Calculated properties

Ca2PdSe (R-3m) / MACE-MPA-0 (machine-learned potential) / mean atomic volume 26.5 Å^3/atom
Cu2RuBr6 (copper ruthenium bromide) (R-3) / r2SCAN+rVV10 / magnetic moment per atom 0.22 μ_B/atom
Sr2MnSO6 (Fm-3m) / PBEsol (remark: not the ground state; without LO-TO splitting) / highest Γ-point phonon frequency 676 1/cm
SnPbGe2 (Pmc21), +1.6% biaxial strain in the (001) plane, other dimensions held / HSE06 / calculated energy band gap 0.00 eV
CdZn4STe4 (I-4) / Stillinger-Weber (force field) / mean atomic volume 27.5 Å^3/atom
SrCaZn2Cl8 (strontium calcium zinc chloride) (I-4), [001], [110] shear strain component = +3.6% / DD-PBE0 / calculated energy band gap 7.35 eV
KNa2P (potassium sodium phosphide) (Pmmn) / r2SCAN / CBM effective mass 0.15 m_0
Cs2ThBr2I4 (C2/m) / DD-r2SCANH+SOC / calculated energy band gap 5.33 eV
Ga4AlP2N2Sb (Imm2) / WC / mean density of states in a window of roughly ±0.4 eV centred on E_F 0.091 states/eV per atom
Zn3CdSSe2Te (Cm) / optB88-vdW / hole conductivity effective mass (directional harmonic mean) 0.227 m_0
intermetallic Nb3Pd (Pm-3n) / r2SCAN / highest Γ-point phonon frequency of the simulation cell 248.8 1/cm / Poisson's ratio (Voigt–Reuss–Hill average) 0.327 / longitudinal sound velocity v_l (polycrystalline) 5.694 km/s / isotropic aggregate V_S 2.889 km/s / Debye temperature from elastic constants 372.7 K
InAl3P4 (indium aluminum phosphide) (Pmm2) / PBEsol / direction-averaged optical dielectric constant 8.898 / n_avg (long-wavelength limit, mean over directions) 2.983
intermetallic MnReIr10 (C2/m) / optPBE-vdW / E_form -0.11 eV/atom
ZnNbF6 (zinc niobium fluoride) (P312), at p = 5 GPa / LDA / mean density of states in a window of roughly ±0.2 eV centred on E_F 1.294 states/eV per atom
oP10-CrB4 / HSE06 (remark: doubtful: it includes the strain energy of another functional's geometry) / E_form -0.13 eV/atom
BaPbBO3Br (P3), (0001) in-plane biaxial strain of -1.2% / PBEsol / mean atomic volume 22.1 Å^3/atom
intermetallic MoPt5 (P-62m) / PBEsol / compression modulus 297 GPa
BeCd2Se3 (beryllium cadmium selenide) (P3m1) / PBEsol / compression modulus 56 GPa
SrOsRuO6 (strontium osmium ruthenium oxide) (P312) / revTPSS / E_form -1.39 eV/atom
CuNbO3 (C2/m), +2% biaxial strain in the (001) plane / evGW0@r2SCAN / calculated minimum direct band gap 2.589 eV [expt.: unstrained CuNbO3 (C2/m): smallest direct gap = 2.09 eV (powder, diffuse reflectance)]
MgIn2GeN4 (I-42m) / r2SCAN / theoretical density 5.832 g/cm3 / mean nearest-neighbour distance 1.978 Å / unit cell dimension a 4.838 Å / lattice constant c 9.308 Å / ⟨d⟩ from the In site to its 4 NNs 2.150 Å
zircon-type LuVO4 (I41/amd), +2.4% uniaxial strain along [001] / PBEsol / E_strain 5.549 meV per atom / longitudinal stress in uniaxial tension (+) or compression (−) 5.695 GPa
Mg6PtIn2 (P-62m) / MACE-MPA-0 (machine-learned potential) / frequency of the lowest Γ-point optical mode (negative values denote imaginary frequencies) 48.88 1/cm
In2Al2AsBi3 (P-4m2) / PBEsol / Voigt–Reuss–Hill shear modulus 17.87 GPa / isotropic Young's modulus in the Voigt–Reuss–Hill (VRH) scheme 47.20 GPa / elastic stiffness coefficient c11 68.58 GPa / elastic stiffness coefficient c12 30.02 GPa / elastic stiffness coefficient c13 34.71 GPa / elastic stiffness coefficient c33 58.55 GPa
Co3Ge (cobalt germanide) (I4/mmm) / r2SCAN+SOC / magnetic moment per atom 1.02 μ_B/atom
intermetallic ZrHfAg (P4/nmm) / PBEsol / bulk resistivity at room temperature 41.2 μΩ cm
intermetallic CaSc2Ni3 (P4/mmm) / optB88-vdW / mean density of states in a window of roughly ±0.2 eV centred on E_F 0.672 states/eV per atom
HgZn4Se2Te3 (R3m), +2.4% uniaxial deformation along [11-20] / GW (G₀W₀@r2SCAN) / calculated energy band gap 0.62 eV
TiAlC2 (titanium aluminum carbide) (P4/mmm) / HSE06 (remark: without LO-TO splitting) / highest Γ-point phonon frequency 611 1/cm
CaLaFe2C2 (calcium lanthanum iron carbide) (Imma) / LDA / mean density of states in a window of roughly ±0.4 eV centred on E_F 0.847 states/eV per atom
Si4GeSn3 (Pmm2), +0.8% biaxial strain in the (010) plane / HSE06 / E_strain 1.616 meV per atom / mean in-plane stress (negative in compression) 1.243 GPa
AuH4WNS4 (I-4) / r2SCAN+D3(BJ) / frequency of the lowest Γ-point optical mode (negative values denote imaginary frequencies) -180.5 1/cm